Calculated properties

Calculations on tetragonal perovskite SRO (I4/mcm) with SevenNet-0 (machine-learned potential) yield a volume of 13 Å³/atom. Measurements on SrRuO3 (Pnma) find a volume of 12.08 Å³/atom (diffraction).
With r²SCAN, we obtain for lutetium tantalate (LuTaO4) (I4_1/amd) a volume of 14 Å³/atom. Measurements on LuTaO4 (P2/c) find a volume of 11.92 Å³/atom (diffraction).